Computed values

orthorhombic NbTa₆C₇ (space group Immm), (010) plane strained biaxially by -1% by GGA-PBEsol => atomic volume 11 A^3/atom
cubic ZrZnLa₂O₆ (space group Fm3̄m) by GGA-PBEsol => atomic volume 13 A^3/atom
AlBSb2 (space group R3m) by r²SCAN => atomic volume 24 A^3/atom
monoclinic ordered In₀.₅Ga₀.₅Te₀.₅Se₀.₅ (space group P2/m), under 3 GPa pressure by r²SCAN => atomic volume 24 A^3/atom
alpha-sodium cobalt oxide by r²SCAN => atomic volume 9 A^3/atom
tetragonal ordered BaZr₀.₅Ti₀.₅O₃ (space group P4/mmm), under 2.5 GPa pressure by PET-MAD-S 1.6 (machine-learned potential) => atomic volume 14 A^3/atom
tetragonal K₃SbBi₂O₉ (space group P4/mmm) by r²SCAN => atomic volume 14 A^3/atom
polar orthorhombic hafnium oxide (space group Pca2₁), uniaxial strain ε = -2.4% along [010] by GGA-PBE => atomic volume 11 A^3/atom [lab value: unstrained HfO2 (P21/c): volume 11.53 Å³/atom (diffraction)]